Calculated properties

1. La4Ni8AgHgSb6 in I-42m: r2SCAN meta-GGA density of states within about 0.4 eV of the Fermi energy 0.540 states/eV per atom
2. FeIr3 in Pm-3m, #221, under uniaxial strain of +1.5% in the [110] direction: PBEsol+SOC density of states within about 0.4 eV of the Fermi energy 1.087 states/eV per atom, highest spin magnetic moment among all atomic sites 2.307 Bohr magnetons, largest magnitude of the atomic orbital moment μ_L 0.081 Bohr magnetons
3. Hf3MnPd12 in P4/mmm, #123, +1.5% shear, axes [001] and [110]: r2SCAN meta-GGA density of states within about 0.4 eV of the Fermi energy 0.320 states/eV per atom, spin polarisation in the vicinity of the Fermi level 4.69 %, ΔE vs. the undeformed cell 1.149 meV atom⁻¹, τ 1.577 GPa
4. TiW2AlC2 in P6_3/mmc, #194, +1.5% isotropic strain within the (0001) plane: DFT (PBEsol) density of states within about 0.4 eV of the Fermi energy 0.423 states/eV per atom, ΔE vs. the undeformed cell 8.019 meV atom⁻¹, direction-averaged in-plane stress σ_ip (positive for tension) 6.933 GPa
5. CoNi5S8 in F-43m, #216, under uniaxial strain of +1.6% in the [110] direction: DFT (PBEsol) density of states within about 0.4 eV of the Fermi energy 0.580 states/eV per atom, ΔE vs. the undeformed cell 1.534 meV atom⁻¹, axial stress under uniaxial loading (tensile positive) 2.190 GPa
6. W4Ta3Mo9 in Pm-3m, #221, +1.6% isotropic strain within the (110) plane: DFT (PBEsol) density of states within about 0.4 eV of the Fermi energy 0.465 states/eV per atom, ΔE vs. the undeformed cell 10.12 meV atom⁻¹, direction-averaged in-plane stress σ_ip (positive for tension) 6.726 GPa
7. URh2Si2 in Fmmm, +0.75% biaxial strain in the (110) plane: DFT (PBEsol) density of states within about 0.4 eV of the Fermi energy 1.526 states/eV per atom, highest spin magnetic moment among all atomic sites 1.693 Bohr magnetons, ΔE vs. the undeformed cell 2.520 meV atom⁻¹, direction-averaged in-plane stress σ_ip (positive for tension) 3.169 GPa [observed: unstrained URh2Si2 (ThCr2Si2 type, I4/mmm): ordered moment 1.95 μB (for U)]
8. MgGeN2 in R-3m, #166, cell parameters taken from MnGeN2: DFT (PBEsol) density of states within about 0.4 eV of the Fermi energy 0.593 states/eV per atom
9. W6CoPtNi4 in Amm2, on the lattice of Fe6CoPtNi4: HSE06 hybrid DFT density of states within about 0.4 eV of the Fermi energy 0.439 states/eV per atom
10. Rh6CoNiAl8 in I4/mmm, #139, +3% (001) biaxial strain, out-of-plane dimension fixed: r2SCAN+rVV10 density of states within about 0.4 eV of the Fermi energy 0.380 states/eV per atom, ΔE vs. the undeformed cell 32.36 meV atom⁻¹, direction-averaged in-plane stress σ_ip (positive for tension) 12.63 GPa
11. Ta3ReS8 in P-6m2, +3% biaxial strain in the (0001) plane: DFT-LDA density of states within about 0.4 eV of the Fermi energy 0.622 states/eV per atom
12. BaRhSi in P2_13, #198: DFT-LDA density of states within about 0.4 eV of the Fermi energy 0.713 states/eV per atom
13. Co2Ru4Ni6Cu3 in C2/m, #12, ε = -2.25% along [010], all other strain components zero: HSE12 (remark: doubtful: the cell isn't fully relaxed) density of states within about 0.4 eV of the Fermi energy 0.348 states/eV per atom, spin polarisation in the vicinity of the Fermi level 1.16 %, highest spin magnetic moment among all atomic sites 2.404 Bohr magnetons, ΔE vs. the undeformed cell 5.299 meV atom⁻¹, axial stress under uniaxial loading (tensile positive) -6.577 GPa
14. UWB4 in Cmmm, #65, +2% isotropic strain within the (001) plane: BLYP density of states within about 0.4 eV of the Fermi energy 0.872 states/eV per atom, spin polarisation in the vicinity of the Fermi level 19.93 %
15. TiCr2AlC2 in P63/mmc, at 5 GPa: PBEsol+SOC density of states within about 0.4 eV of the Fermi energy 0.696 states/eV per atom, highest spin magnetic moment among all atomic sites 0.401 Bohr magnetons, largest magnitude of the atomic orbital moment μ_L 0.004 Bohr magnetons
16. La5ScSb6 in C2/m: r2SCAN meta-GGA density of states within about 0.4 eV of the Fermi energy 0.131 states/eV per atom
17. 4Hc-TaSe2: BEEF-vdW density of states within about 0.4 eV of the Fermi energy 0.660 states/eV per atom
18. Fe3Se4 in Fd-3m, #227: optPBE-vdW (remark: not the ground state) density of states within about 0.4 eV of the Fermi energy 1.212 states/eV per atom, spin polarisation in the vicinity of the Fermi level -64.32 %, highest spin magnetic moment among all atomic sites 2.460 Bohr magnetons [observed: Fe3Se4 (monoclinic Cr3S4 type, C2/m): ordered moment 2.89 μB (powder, for Fe, 4.2 K, neutron diffraction)]
19. Ta2VFe3 in P6_3/mmc, #194: AM05 density of states within about 0.4 eV of the Fermi energy 1.256 states/eV per atom, spin polarisation in the vicinity of the Fermi level -10.31 %, highest spin magnetic moment among all atomic sites 1.377 Bohr magnetons
20. Sn5Ge10Pb in P3m1, #156, +1% isotropic strain within the (0001) plane: r2SCAN meta-GGA density of states within about 0.4 eV of the Fermi energy 0.100 states/eV per atom, direction-averaged in-plane stress σ_ip (positive for tension) 1.166 GPa
21. TiNbAl6 in Cmme, #67: rev-vdW-DF2 density of states within about 0.4 eV of the Fermi energy 0.317 states/eV per atom
22. C10H10AgN2S8 in P-1, #2: TASK density of states within about 0.4 eV of the Fermi energy 0.162 states/eV per atom
23. Ge5Si3C6 in Cm, -2% biaxial strain in the (001) plane: GFN1-xTB (tight binding) density of states within about 0.4 eV of the Fermi energy 0.136 states/eV per atom
24. W2CrTe4Se2 in P3m1, #156, ferromagnetic: DFT-LDA density of states within about 0.4 eV of the Fermi energy 0.390 states/eV per atom, spin polarisation in the vicinity of the Fermi level 20.45 %, highest spin magnetic moment among all atomic sites 2.136 Bohr magnetons